- Mg2Cd2Se3S (P1): DD-r2SCANH calculated bandgap energy 2.99 eV
- ReSSe (P-3m1): r2SCAN+rVV10 calculated bandgap energy 0.00 eV [experiment: ReSSe (alloy, P-1): optical gap 1.39 eV (exciton peak in optical absorption)]
- SnGe3C2 (Cm), at p = 4 GPa: HSE06 calculated bandgap energy 0.00 eV
- VAl (Cmmm): PBEsol+DMFT calculated bandgap energy 0.00 eV
- BeInAlTeSe3 (P1): HSE06 calculated bandgap energy 2.15 eV
- NaNCO (R-3), lattice fixed to that of AgNCO: CAM-B3LYP calculated bandgap energy 9.30 eV
- BaZrAs2O8 (C2/m): DD-PBE0 calculated bandgap energy 7.42 eV
- ZrSnO4 (P21/c): HSE06 calculated bandgap energy 4.40 eV
- Heusler TaCo2Al, under biaxial strain of -2.25% in the (001) plane, other dimensions fixed: PBEsol calculated bandgap energy 0.00 eV
- SnF4 (I4_1md): HSE06 calculated bandgap energy 5.40 eV
- HfZr3Ta4N4 (I4mm): optB86b-vdW calculated bandgap energy 0.00 eV
- In6NP4As (P3m1), at p = 1 GPa: r2SCAN50 calculated bandgap energy 1.98 eV
- In2AlGaS4 (C2): B3PW91 calculated bandgap energy 1.30 eV
- In7P5Sb2 (R3m): LDA calculated bandgap energy 0.00 eV
- HfZr2Rh6Ga3 (Immm), at p = 7.5 GPa: optB88-vdW calculated bandgap energy 0.00 eV
- ZnYAl4 (P-3m1), lattice fixed to that of MgYAl4: vdW-DF3-opt2 calculated bandgap energy 0.00 eV
- Cs2Se (Fdd2): HSE06 calculated bandgap energy 2.64 eV
- CuAlCl4 (I-4): HSE06 calculated bandgap energy 4.64 eV [experiment: CuAlCl4 (P-42c): optical gap 4.3 eV (powder, diffuse reflectance edge)]
- TiO2 (Pna2_1), uniaxially strained by -2% along [010]: HSE06 calculated bandgap energy 4.94 eV [experiment: unstrained TiO2 (phase not stated): band gap 3.0 eV (298 K)]
- Sr4Ir4CdInSi2 (I4mm): AM05 calculated bandgap energy 0.00 eV
- ScZnGaSi (Pmmm): r2SCAN calculated bandgap energy 0.00 eV
- AlB2-type ScB2 (P6/mmm), -1.6% biaxial strain in the (0001) plane: HSE06 calculated bandgap energy 0.00 eV [experiment: unstrained ScB2 (P6/mmm): band gap 0 eV (a metal, no gap)]
- Sn3NO4F3 (R3): HSE06 calculated bandgap energy 2.68 eV
- FrAgCuPo2 (I-4m2): r2SCAN+D3(BJ)-ATM+SOC calculated bandgap energy 0.00 eV
- MgPSe2Br (C2/m): r2SCAN+D4 calculated bandgap energy 0.86 eV
- L21 CeAu2In: WC calculated bandgap energy 0.00 eV
- MgHf3C4 (Pm-3m): HISS calculated bandgap energy 0.00 eV
- B2 VRu (Pm-3m): TM calculated bandgap energy 0.00 eV [experiment: band gap 0 eV (CsCl type, a metal, no gap)]
- LaAgOSe (P4/nmm): HSE06 calculated bandgap energy 2.19 eV
- Pb3CdTe4 (Pmmm), +1% (001) biaxial strain: LDA calculated bandgap energy 0.00 eV
- Au2AgZn (P4/mmm), at p = 6 GPa: SOGGA calculated bandgap energy 0.00 eV
- Pt3ZnGa2 (P4/mmm): HSE06 calculated bandgap energy 0.00 eV